Calculated properties

compound & symmetry & experiment & theory & volume [Å3/atom] \\
\hline
NbN & Fm$\bar{3}$m & volume 10.57 Å³/atom (diffraction) & optB88-vdW & 10.8 \\
alpha-Mn$_2$O$_3$ & Pbca & volume 10.44 Å³/atom (diffraction) & rev-vdW-DF2 & 10.5 \\
cubic Laves phase GdAl$_2$ & - & - & r2SCAN0 & 20.6 \\
pyrite-type RuS$_2$ & - & volume 14.72 Å³/atom (diffraction) & r²SCAN & 14.9 \\
cotunnite-type BaH$_2$ & - & volume 18.54 Å³/atom (diffraction) & PBE & 18.5 \\
kesterite-type Cu$_2$ZnSnS$_4$ & - & volume 20.02 Å³/atom (293 K, diffraction) & BEEF-vdW & 20.9 \\
Lu & P63/mmc & volume 29.69 Å³/atom (diffraction) & OFR2 & 28.1 \\
kesterite copper zinc germanium sulfide & - & - & SCAN & 18.4 \\
inverse spinel NiFe$_2$O$_4$ & Imma & - & revPBE & 10.6 \\
NaLiHSiB3O8 & P21/c & volume 9.90 Å³/atom (298 K, diffraction) & RPBE & 10.8 \\
Cs$_2$ZnSn$_3$Se$_8$ & P2$_1$2$_1$2$_1$ & volume 32.44 Å³/atom (293 K, diffraction) & SCAN & 34.2 \\
Tl2Hg3S4 & C2/c & volume 25.07 Å³/atom (293 K, diffraction) & r2SCAN0 & 26.9 \\
Sm$_2$O$_3$ & C2/m & volume 14.97 Å³/atom (diffraction) & revPBE & 15.6 \\
L12 TmIn$_3$ & - & volume 23.53 Å³/atom (diffraction) & LAK & 25.4 \\
CsCl-type ZrRu & - & volume 17.16 Å³/atom (diffraction) & PET-MAD (a learned potential that was trained on r2SCAN), at its own relaxed structure and not DFT's & 17.5 \\
rock-salt CaO & Fm-3m & volume 13.94 Å³/atom (298 K, diffraction) & PBEsol, at 300 K with vibrations, on the crystal relaxed again in that & 13.8 \\